Computed values

Calculations on AgAs₂In₃Se₂ (P4̄m2) with DFT-PBEsol yield a bulk modulus K of 55 GPa.

With N12, we obtain for Na2BaSrAs2 (P-4m2) a bulk modulus K of 28 GPa.

Calculations on Ni₅PSi (P4/mmm) with PET-OMat-S (machine-learned potential) yield a bulk modulus K of 205 GPa.

With DFT-r2SCAN, we obtain for CuScSrTe₃ (Cmcm) a bulk modulus K of 44 GPa.

With DFT (LDA), we obtain for AuInTi (F4̄3m) a bulk modulus K of 132 GPa.

Calculations on C₂GeSnTi₄ (P6̄m2) with DFT-PBEsol yield a bulk modulus K of 158 GPa.

Calculations on LuMoN₃ (Cmcm) with DFT-PBEsol yield a bulk modulus K of 161 GPa.

Calculations on AuCuZr₄ (I422) with MACE-MPA-0 (machine-learned potential) yield a bulk modulus K of 109 GPa.

With DFT-PBEsol, we obtain for MoNbPt₆Zn₄ (I4/mmm) a bulk modulus K of 220 GPa.

With Stillinger-Weber (force field), we obtain for Cd₄Hg₂SSe₅ (P3m1) a bulk modulus K of 54 GPa.

With DFT-PBEsol, we obtain for Hf4AlN2Te (P-6m2) a bulk modulus K of 160 GPa.

With PBE0, we obtain for AsKSSe (Cc) a bulk modulus K of 11 GPa.

With DFT-PBEsol, we obtain for LaPtCuGa (R3m) a bulk modulus K of 90 GPa.

Calculations on AlAs₅Ga₂In₂ (I4̄m2) with DFT-r2SCAN yield a bulk modulus K of 67 GPa.

With MACE-MPA-0 (machine-learned potential), we obtain for Hf₂PtV₃ (R3̄m) a bulk modulus K of 171 GPa.

With rVV10, we obtain for Hg₄Se₃Te (Pm) a bulk modulus K of 24 GPa.

With DFT-PBEsol, we obtain for S₂Zr (Fd3̄m) a bulk modulus K of 42 GPa. Measurements on S2Zr (P-3m1) find a bulk modulus of 32.7 GPa (powder, synchrotron XRD without pressure medium).

Calculations on AlAsGaN (P4̄m2) with PET-OMat-S (machine-learned potential) yield a bulk modulus K of 98 GPa.

Calculations on Pt₇Zn (Fm3̄m) with BEEF-vdW yield a bulk modulus K of 207 GPa.

With DFT-PBEsol, we obtain for Pb₃SeTe₃Zn (Cm) a bulk modulus K of 29 GPa.

With PET-OMat-S (machine-learned potential), we obtain for YInSe2 (R3m) a bulk modulus K of 36 GPa.

With DFT-HSE06, we obtain for WRh7 (Fm-3m) a bulk modulus K of 308 GPa.

Calculations on Mg2AuRh (P4/mmm) with DFT-PBEsol yield a bulk modulus K of 114 GPa.

With DFT-PBEsol, we obtain for As₅Ga₅InSb (P3m1) a bulk modulus K of 62 GPa.

Calculations on MgS₃Te₃Zn₅ (P3m1) with PET-OMAD-S (machine-learned potential) yield a bulk modulus K of 55 GPa.

With PET-OMat-S (machine-learned potential), we obtain for GeSi₃Sn₄ (Pmm2) a bulk modulus K of 50 GPa.

With DFT-PBEsol, we obtain for AlNbO₄ (P2/c) a bulk modulus K of 209 GPa.

Calculations on Cu7Ag (Fm-3m) with DFT-HSE06 yield a bulk modulus K of 122 GPa.

With DFT-PBEsol, we obtain for Al₄N₅Sc (I4̄m2) a bulk modulus K of 188 GPa.

Calculations on AlAuCs₂H₆ (Cm) with DFT-r2SCAN yield a bulk modulus K of 10 GPa.

Calculations on In₂PdSc (P4/mmm) with DFT-PBEsol yield a bulk modulus K of 96 GPa.

Calculations on HfLuZr₂ (Cmmm) with PET-MAD-S 1.6 (machine-learned potential) yield a bulk modulus K of 70 GPa.